We ran GFN1-xTB (tight binding) on Ga<sub>3</sub>Al<sub>4</sub>P<sub>6</sub>As [R3m, rhombohedral] (under biaxial strain of +3.6% in the (0001) plane) and found that its mean atomic volume is 23.2 A^3/atom.

When Sc<sub>3</sub>TiP<sub>2</sub> [P6<sub>3</sub>/mmc, hexagonal] (under 6 GPa pressure) is calculated with hybrid DFT (HSE06), the theoretical E<sub>g</sub> is 0.00 eV.

We ran DFT (LDA) on ordered Ge<sub>0.5</sub>Sn<sub>0.5</sub>PbC [I-4m2, tetragonal] and found that its average DOS within approximately ±0.2 eV of the Fermi level is 0.403 states/eV per atom.

We ran DFT (PBEsol) on Pd<sub>4</sub>Ag<sub>5</sub> [C2/m, monoclinic] (under biaxial strain of -1.5% in the (001) plane) and found that its mean atomic volume is 15.4 A^3/atom.

We ran hybrid DFT (HSE06) on SrTiV<sub>2</sub>O<sub>8</sub> [P-3m1, trigonal] (under biaxial strain of +3.6% in the (11-20) plane) and found that its strain perpendicular to the (11-20) plane is -2.484 %.

When SrAu2GeS2Se2 [P21212] is calculated with mBEEF (remark: doubtful: it includes the strain energy of another functional's geometry), the E<sub>form</sub> is -0.77 eV per atom.

We ran DFT (PBEsol) on Ag<sub>3</sub>CuS<sub>2</sub> [I4<sub>1</sub>/a, tetragonal] (+1.6% (001) biaxial strain, out-of-plane dimension fixed) and found that its optical transition energy (median) is 3.352 eV, its E(ε) − E(0) is 2.098 meV per atom and its direction-averaged in-plane stress σ<sub>ip</sub> (positive for tension) is 1.290 GPa.

We ran rVV10 on Sb<sub>2</sub>Se<sub>2</sub>Te [R-3m, rhombohedral] (uniaxial [11-20] strain of -2%) (remark: doubtful: the gap is so narrow that the bands may be crossed or inverted) and found that its theoretical lowest direct bandgap is 0.126 eV.

We ran DFT (PBEsol) on ordered Cd<sub>0.25</sub>Hg<sub>0.75</sub>S<sub>0.5</sub>Te<sub>0.5</sub> [R3m, rhombohedral] and found that its mean atomic volume is 29.8 A^3/atom.

We ran DFT (r2SCAN) on WZ InAs (under biaxial strain of +0.8% in the (10-10) plane) (remark: doubtful: the gap is so narrow that the bands may be crossed or inverted) and found that its theoretical E<sub>g</sub> is 0.02 eV. Experimentally, InAs (wurtzite, P63mc) has a band gap of 0.48 eV (nanostructure, 10 K, polarized photocurrent spectroscopy).

We ran hybrid DFT (HSE06) on KHCl<sub>2</sub> [P2<sub>1</sub>/m, monoclinic] and found that its theoretical E<sub>g</sub> is 6.81 eV.

When tetragonal SrHfO<sub>3</sub> (uniaxial [110] strain of +0.75%) is calculated with DFT (r2SCAN), the effective mass of electrons is 0.61 mₑ.

We ran AM05 on Ba<sub>3</sub>PtPd<sub>8</sub> [R-3m, rhombohedral] and found that its average DOS within approximately ±0.4 eV of the Fermi level is 0.669 states/eV per atom.

We ran DFT (r2SCAN) on Cu<sub>9</sub>In<sub>2</sub>Ge [I4/mmm, tetragonal] (I4/mmm ordered phase, 67% dissimilar pairs) and found that its mean atomic volume is 13.3 A^3/atom.

When AgOF [C2/m, monoclinic] is calculated with DFT (PBEsol), the E<sub>form</sub> is -0.53 eV per atom.

When Mn<sub>3</sub>Cr<sub>5</sub>Fe<sub>3</sub>Si<sub>5</sub> [R3m, rhombohedral] (under biaxial strain of +1.5% in the (0001) plane) is calculated with r2SCAN+rVV10 (remark: doubtful), the magnetic moment is 1.42 μB per atom.